Crystal; Symmetry; Case; Functional; Result; experiment
tetragonal Ni3AuIn2; I4mm; -; GGA-PBEsol; "lattice constant a 3.870 Å; lattice constant c 12.45 Å; density 10.73 g/cm³; mean distance to the nearest neighbour 2.519 Å; shortest distance between two atoms 2.421 Å"; -
tetragonal Fe2Pt3Ni3; P-4m2; at a (001) biaxial strain of -2%; GGA-PBEsol; "lattice constant a 3.603 Å; lattice constant c 7.611 Å"; -
MgZn3O4; P3m1; -; r²SCAN; "lattice constant a 3.236 Å; lattice constant c 10.41 Å"; -
trigonal CdGe2SiTe5; P3m1; substitutional Al on the Cd site, on 1 of 4 sublattice sites; rev-vdW-DF2; "lattice constant a 4.116 Å; lattice constant c 16.59 Å; mean distance from the doped site to its 6 nearest neighbours 2.835 Å; change in volume per atom -0.143 %"; -
Rb2PdAgF6; I4/mmm; -; GGA-PBEsol; "lattice constant a 6.110 Å; lattice constant c 8.640 Å"; -
tetragonal Li2ScInO4; I-4m2; substitutional Na on the Li site (site 1 of 2), on 1 of 8 sublattice sites; GGA-PBEsol; "lattice constant a 4.258 Å; lattice constant c 9.403 Å; mean distance from the doped site to its 4 nearest neighbours 2.245 Å; change in volume per atom 1.782 %"; -
orthorhombic AgNO2; Imm2; -; r²SCAN+D3(BJ); "lattice constant a 3.202 Å; lattice constant b 6.358 Å; lattice constant c 5.120 Å"; a = 3.528, b = 6.172, c = 5.181 Å (diffraction, on the paper's own axes)
InScN2; P3m1; Sn substituting for Sc, under -1% of biaxial strain in the (0001) plane, 1 in 9; GGA-PBEsol; "lattice constant a 3.500 Å; lattice constant c 5.577 Å; mean distance from the doped site to its 4 nearest neighbours 2.092 Å; change in volume per atom 0.839 %"; -
trigonal PbSi5C6; P3m1; -; GGA-PBE; "lattice constant a 3.193 Å; lattice constant c 15.87 Å"; -
trigonal InGaAl4N6; P3m1; -; GGA-PBE; "lattice constant a 3.209 Å; lattice constant c 15.70 Å"; -
monoclinic In2Al2N3As; Pm; substitutional O on the N site (site 1 of 3), 8.33% O doping; r²SCAN; "lattice constant a 5.564 Å; lattice constant b 3.544 Å; lattice constant c 6.304 Å; mean distance from the doped site to its 2 nearest neighbours 1.809 Å; change in volume per atom 0.918 %"; -
monoclinic NbVO5; Cm; -; GGA-PBEsol; "lattice constant a 12.28 Å; lattice constant b 3.699 Å; lattice constant c 3.999 Å; density 4.093 g/cm³; mean distance to the nearest neighbour 1.765 Å; β of the conventional cell 90.80 °"; -
rhombohedral Ga3AlO6; R3; substitutional N on the O site (site 1 of 2), 8.33% N doping; GGA-PBE; "lattice constant a 5.027 Å; lattice constant c 13.55 Å; mean distance from the doped site to its 4 nearest neighbours 2.046 Å; change in volume per atom 1.133 %"; -
orthorhombic GeS; Pnma; -; rev-vdW-DF2; "lattice constant a 10.57 Å; lattice constant b 3.684 Å; lattice constant c 4.279 Å; density 4.174 g/cm³; mean distance to the nearest neighbour 2.460 Å; mean spacing of the layers 5.284 Å"; a = 10.47, b = 3.64, c = 4.3 Å (295 K, on the paper's own axes), density = 4.2 g/cm³ (orthorhombic, B16 type)
trigonal MgGeN2; P3m1; substitutional Bi on the Ge site, ε_biaxial = -0.5%, strain plane (0001) in the ordered-cell basis, doping level 1/9; GGA-PBE; "lattice constant a 3.228 Å; lattice constant c 5.486 Å; mean distance from the doped site to its nearest neighbour 2.083 Å; change in volume per atom 1.191 %"; -
ZrO2; -; (001)-oriented slab, thickness ≈ 14 Å; GGA-PBE; "lattice constant a 4.032 Å; mean distance to the nearest neighbour 2.084 Å; height between the outermost atoms 11.80 Å"; -
trigonal InGaNAs; P3m1; -; GGA-PBE; "lattice constant a 3.807 Å; lattice constant c 6.270 Å; density 5.769 g/cm³; mean distance to the nearest neighbour 2.159 Å; shortest distance between two atoms 1.969 Å"; -
monoclinic MgCdZnO3; Cm; substitutional Al on the Zn site, on 1 of 6 sublattice sites; GGA-PBEsol; "lattice constant a 11.09 Å; lattice constant b 3.305 Å; lattice constant c 4.731 Å; mean distance from the doped site to its 4 nearest neighbours 1.800 Å; change in volume per atom -0.443 %"; -
orthorhombic FeCoB; Fmmm; -; GGA-PBEsol; "lattice constant a 4.137 Å; lattice constant b 6.952 Å; lattice constant c 7.131 Å; density 8.134 g/cm³; mean distance to the nearest neighbour 2.108 Å; shortest distance between two atoms 2.068 Å"; -
B2 AgCd; -; -; GGA-PBEsol; lattice constant a 3.313 Å; a = 3.332 Å (β' (B2), stable below 210 °C)
rock-salt InP; Fm-3m; -; GGA-PBEsol; "lattice constant a 5.458 Å; density 5.955 g/cm³; mean distance to the nearest neighbour 2.729 Å; shortest distance between two atoms 2.729 Å"; InP (F-43m): density = 4.79 g/cm³ (theoretical density)
LiFeO2; R-3m; -; GGA-PBEsol; "lattice constant a 2.797 Å; lattice constant c 14.03 Å; density 4.968 g/cm³; mean distance to the nearest neighbour 1.959 Å; shortest distance between two atoms 1.921 Å"; LiFeO2 (cubic, Fm-3m): density = 4.368 g/cm³ (single crystal)
tetragonal Ba2ZrSnO6; P4/mmm; -; r²SCAN; "lattice constant a 5.884 Å; lattice constant c 4.189 Å"; -
tetragonal BaCaW2O8; I-4; -; GGA-PBEsol; "lattice constant a 5.449 Å; lattice constant c 11.87 Å"; -